First-principles data

With r2SCAN, we obtain for a neutral vacancy on the Zn sublattice (V$_{\mathrm{Zn}}$) (site 4 of 4) in Zn$_4$S$_3$Te (R3m, rhombohedral) (32-atom supercell) a calculated HOMO-LUMO gap of 0.000 eV.

With r²SCAN+D3(BJ)-ATM, we obtain for wollastonite-type CaGeO$_3$ a formation energy of -2.6 eV per atom. Experimentally, CaGeO3 (P-1) has a formation enthalpy of -1280 kJ/mol (298 K, thermochemical tables).

Calculations on MgLaPd$_2$Ga (I$\bar{4}$m2, tetragonal) with PBEsol yield a DOS near E$_F$ (about ±0.4 eV) of 0.585 states/eV per atom.

With HSE06, we obtain for the (001) surface of CoPS (P21/c) (13.3 Å film) an ionization energy of 5.7 eV.

Calculations on Sn incorporated on the As sublattice (Sn$_{\mathrm{As}}$) in Na$_3$AlAs$_2$ (Ibam, orthorhombic) (1/16 substitution) with r²SCAN+rVV10 (remark: doubtful: it includes the strain energy of another functional's geometry) yield an energy of substitution of 2.2 eV.

With HISS, we obtain for Y$_8$GeP$_3$Se$_4$ (R$\bar{3}$m, rhombohedral) a DOS near E$_F$ (about ±0.4 eV) of 0.254 states/eV per atom.

With PBEsol, we obtain for Sc6InGaAl4N12 (Cm) (remark: doubtful: it relaxed to a cell whose proportions differ from the given one's by over 8%) a calculated energy gap of 2.4 eV.

With LDA, we obtain for the (0 0 1) surface plane of B1 AgCl (13.6 Å thick film) an E$_{vac}$ − E$_{CBM}$ of 5.0 eV. As measured, AgCl (Fm-3m) has an electron affinity of 3 eV.

With r2SCAN, we obtain for the (1 1 0) surface plane of Rb$_2$IrO$_2$F$_4$ (C2/m, monoclinic) (15.5 Å thick film) a net magnetic moment μ of 0.1 μ_B/atom.

With PBEsol, we obtain for the (11-20) surface of Fe2Ni5 (R-3m) (3.7 Å film) a net magnetic moment μ of 1.3 μ_B/atom.

With LDA, we obtain for the (11$\bar{2}$0) surface plane of HgZnS$_2$ (R3m, rhombohedral) (4.0 Å thick film) an ionization energy of 6.1 eV.

With LDA, we obtain for In substituting for Mn in Sr2MnS2F2 (P-4m2) (1 in 4) (remark: doubtful: it includes the strain energy of another functional's geometry) an energy of substitution of 0.5 eV.